Simulation summary

Task: estimate the DFT (LDA) result for SrGaSi in I41md (remark: doubtful: it includes the strain energy of another functional's geometry).
Answer: E_form -0.5 eV per atom

Q: What does DFT-PBEsol give for tetragonal Zn4SSeTe2 in I-42m?
A: The volume per atom is 24 Å^3/atom.

Q: What does Hartree-Fock give for gamma-germanium nitride in Fd-3m (remark: without LO-TO splitting)?
A: The highest phonon wavenumber at q = 0 (without LO–TO splitting) is 980 1/cm.
In experiments on Ge3N4 (Fd-3m), the highest zone-centre phonon is 856 cm⁻¹ (powder, Raman spectroscopy).

Q: What does DFT-PBEsol give for orthorhombic CsMgAgSe2 in Cmme?
A: The E_form is -0.9 eV per atom.

Q: What does DFT (r2SCAN) give for monoclinic Pb6Se4S in C2?
A: The maximum zone-centre phonon frequency ω_max of the modelled cell is 179.2 1/cm and the mixing energy relative to Pb6S5 and Pb6Se5 in the C2/m structure is 5.022 meV/atom.

Task: estimate the vdW-DF-cx result for Nb3WO8 in Pm-3m.
Answer: volume per atom 10 Å^3/atom

Q: What does hybrid DFT (HSE06) give for orthorhombic Sn2PbSiO8 in Cmmm?
A: The calculated lowest direct band-gap energy E_dir is 1.963 eV.

Task: estimate the hybrid DFT (HSE06) result for hexagonal TaAuCu in P-6m2.
Answer: N(E) within ~0.2 eV of E_F 0.229 states/eV per atom, mean carrier speed at the Fermi energy 7.143 10⁵ m/s, G_VRH 79.03 GPa, isotropic Young's modulus in the Voigt–Reuss–Hill (VRH) scheme 208.7 GPa, stiffness matrix element C11 326.7 GPa and stiffness matrix element C12 134.1 GPa